First-principles data

HSE06 hybrid DFT predicts that Li$_{2}$HgSiSe$_{3}$Te (Cm, monoclinic) has a computed bandgap energy of 1.8 eV.
In experiments on unstrained Si (Ia-3), the volume is 18.26 Å³/atom (diffraction). HSEsol gives elemental silicon (Si) (Ia-3, cubic) (+0.5% equibiaxial strain in (111)) a V/N of 18 Å3/atom.
r2SCAN meta-GGA predicts that CGeSi$_{6}$ (R3m, rhombohedral) has an electronic DOS in a window of about ±0.2 eV centered on the Fermi energy of 0.044 states/eV per atom.
HSE06 hybrid DFT predicts that Mg2HgZnTe4 (Pmm2) (+0.8% biaxial strain in the (100) plane) has a computed smallest direct gap of 1.722 eV.
PBEsol+SOC predicts that ScRu$_{2}$Ga (Fm-3m, cubic) (lattice parameters set to ScCu$_{2}$Ga values) has an electronic DOS in a window of about ±0.2 eV centered on the Fermi energy of 1.141 states/eV per atom and an average v$_{F}$ of 3.317 10⁵ m/s.
DFT (PBEsol) gives NaK$_{3}$Br$_{4}$ (Cmmm, orthorhombic) a V/N of 33 Å3/atom.
r2SCAN meta-GGA predicts that Cs$_{2}$Na$_{2}$ZrS$_{3}$Se (P1, triclinic) has a V/N of 38 Å3/atom.
vdW-DF-C09 predicts that In$_{2}$Ga$_{2}$N$_{3}$Sb (R3m, rhombohedral) has a computed bandgap energy of 0.0 eV.
HSE06 hybrid DFT predicts that TiRh$_{2}$Al (P4/mmm, tetragonal) has an electronic DOS in a window of about ±0.2 eV centered on the Fermi energy of 0.382 states/eV per atom and an average v$_{F}$ of 5.239 10⁵ m/s.
DFT (PBEsol) predicts that CaI2 (P42/mnm) (remark: without LO-TO splitting) has a highest Γ-point phonon frequency of 190 cm-1.
SevenNet-0 (machine-learned potential) gives Zn4SSeTe2 (Cm) a heat of formation of -0.6 eV atom⁻¹.
r²SCAN+D3(BJ) gives AsSeCl (C2/m) a V/N of 25 Å3/atom.
DFT (PBEsol) gives Ta$_{3}$Nb$_{4}$ (I4/mmm, tetragonal) (-2.4% equibiaxial strain in (001)) a computed bandgap energy of 0.0 eV.
DFT (PBEsol) gives MgRh$_{2}$PdB (P4/mmm, tetragonal) an electronic DOS in a window of about ±0.2 eV centered on the Fermi energy of 0.858 states/eV per atom, an isotropic shear modulus μ (Hill approximation) of 83.55 GPa, a VRH Young's modulus of 217.7 GPa, an elastic constant C$_{11}$ of 378.0 GPa, an elastic constant C$_{12}$ of 101.1 GPa and an elastic constant C$_{13}$ of 87.99 GPa.
r2SCAN meta-GGA predicts that Mg$_{2}$Zn$_{2}$SnGeO$_{8}$ (C2/m, monoclinic) has a static dielectric constant of 10.
rev-vdW-DF2 predicts that Rb$_{2}$KIrBr$_{6}$ (Fm-3m, cubic) has a conduction-band effective mass of 0.58 mₑ.